Calculations on substitutional P on the Se site (PSe) (next to 3 Cd and 1 Zn) in trigonal ZnCdSSe in P3m1, no. 156 (1 in 8) with GGA-PBE (remark: doubtful: the moment doesn't fit the electron count, so bands are partly filled on this k-mesh) yield a net spin magnetisation per cell of 0.557 μB and a maximum atom-resolved spin moment of 0.124 μB.
Calculations on a (010) film of TiMo (about 12 Å thick ({110} on the underlying cubic axes), with Al for the outermost Ti) with GGA-PBE yield a calculated electronic band gap of 0.00 eV.
With GGA-PBEsol, we obtain for SnSi5N8 in Pm a mh* (harmonic average over directions) of 1.257 mₑ.
Calculations on rhombohedral VNb2HfC4 in R3m, no. 160 with GGA-PBE yield an electronic density of states near the Fermi level (within about 0.4 eV) of 0.400 states/eV per atom.
With GGA-PBE, we obtain for orthorhombic NiPtGeSi in Pmn21, no. 31 an electronic density of states near the Fermi level (within about 0.2 eV) of 0.311 states/eV per atom.
In the lab, Sb2Se3 (Pnma) shows a volume of 26.92 Å³/atom (diffraction). With PET-MAD-S 1.6+D3(BJ) (machine-learned potential), we obtain for rhombohedral Sb2Se3 in R-3m a volume per atom of 27.1 Å3/atom.
Calculations on orthorhombic CuCoSi2 in Pmc21, no. 26 with GGA-PBEsol yield a formation energy of -0.32 eV atom⁻¹.
With GGA-PBEsol, we obtain for hexagonal MoNbN2 (11-20) in P-6m2, no. 187 (8.8 Å film) a specific surface energy of 1.95 J/m².
With GGA-PBE, we obtain for trigonal Sn2K2AsSb (11-20) in P3m1, no. 156 (8.7 Å film) an E_vac − E_VBM of 2.53 eV.
With HSE, we obtain for monoclinic Cd3MgO4 (010) in Cm, no. 8 (8.9 Å film) an electron affinity of 4.36 eV.
Experiment gives ZrN (Fm-3m) a work function of 3.9 eV. With GGA-PBEsol, we obtain for hexagonal zirconium nitride (10-10) in P63/mmc, no. 194 (11.0 Å film) an electron work function of 3.43 eV.
With GGA-PBE, we obtain for the (100) surface of CoPdSi2 in P21 (13.8 Å film) a specific surface energy of 0.84 J/m².
Calculations on the (100) surface of Ag2NiSn in Pmn21 (6.8 Å film) with GGA-PBEsol yield an average nearest-neighbor distance ⟨dNN⟩ of 2.714 Å, a film thickness measured between the outermost atomic centers of 4.807 Å and a minimum nearest-neighbour distance of 2.595 Å.
With r²SCAN, we obtain for PbSbAsO6 in P-31c a calculated electronic band gap of 2.47 eV.
Calculations on monoclinic AlGaIn2N4 in Cm, no. 8 with PBE+SOC yield a mh* (harmonic average over directions) of 0.325 mₑ.
With GGA-PBE, we obtain for KLiTaNbO6 in R3 a formation energy of -2.59 eV atom⁻¹.